First-principles data

lutetia (Lu2O3) (space group R-3c), (0001)-oriented surface, slab thickness = 9.8 Å | HISS | calculated minimum direct energy gap 3.953 eV; vs lab value: bulk Lu2O3 (Ia-3): band gap 5.5 eV (optical edge)
L21 ScAu2Al(110) surface, slab thickness = 6.9 Å | GGA-PBEsol | work function φ 4.08 eV